| Formula | Space group | System | lab value | Functional | Remark | Result |
|---|---|---|---|---|---|---|
| Ga2Al3PAs4 | R3m | - | - | PBEsol | - | mean atomic volume 22.3 A^3/atom |
| Li2AgPSe4 | I-42m | - | - | PBEsol | - | Debye temperature derived from elastic moduli 177.2 K |
| CdIr3 | Imm2 | - | - | HSE12 | - | calculated energy gap 0.00 eV |
| ZrPd2 | I4/mmm | - | - | WC | without LO-TO splitting | highest phonon wavenumber at q = 0 (without LO–TO splitting) 181 cm⁻¹ |
| RuPt | R-3m | - | - | r2SCAN | - | electronic density of states near the Fermi level (within about 0.2 eV) 0.910 states/eV per atom; mean Fermi velocity ⟨vF⟩ 5.615 10⁵ m/s |
| RuO4 | C2/c | at 3 GPa | - | HSE06+D3 | - | calculated energy gap 3.64 eV |
| BaLuPd2P2 | C2/m | - | - | HISS | - | calculated energy gap 0.00 eV |
| CdHe2HfF6 | Fm-3m | - | - | LDA | without LO-TO splitting | highest phonon wavenumber at q = 0 (without LO–TO splitting) 690 cm⁻¹ |
| ordered MgS0.5Te0.5 | R3m | +3% shear strain between [1-100] and [0001] | - | r2SCAN | - | frequency of the lowest Γ-point optical mode (negative values denote imaginary frequencies) 29.82 cm⁻¹; mean electronic dielectric constant ε∞ 4.499; orientationally averaged refractive index in the long-wavelength limit 2.121 |
| YCuOSe | P4/nmm | - | - | SevenNet-l3i5 (machine-learned potential) | - | shear modulus (VRH average) 25.45 GPa; Young's modulus (Voigt–Reuss–Hill average) 69.54 GPa; C11 165.2 GPa; C12 62.76 GPa; C13 58.69 GPa; C33 106.7 GPa |
| Sr3GeO | Imma | - | Sr3GeO (Pnma): volume 25.73 Å³/atom (diffraction) | HSE06 | - | mean atomic volume 25.8 A^3/atom |
| CuAgBr2 | P-4m2 | - | - | r2SCAN | doubtful: the cell and its end members may not have kept one structure | mixing energy relative to CuBr and AgBr in the F-43m structure 5.200 meV per atom |
| Cd6Hg2Se5Te3 | P3m1 | - | - | PBEsol | - | bulk modulus B 47 GPa |
| ScNbGe | P4/nmm | - | - | rev-vdW-DF2 | - | electronic density of states near the Fermi level (within about 0.2 eV) 1.042 states/eV per atom |
| In3AuO6 | P-1 | - | - | PBEsol | - | bulk modulus B 162 GPa |
| PdPt2Bi2 | R-3m | - | - | HSE06 | without LO-TO splitting | highest phonon wavenumber at q = 0 (without LO–TO splitting) 162 cm⁻¹ |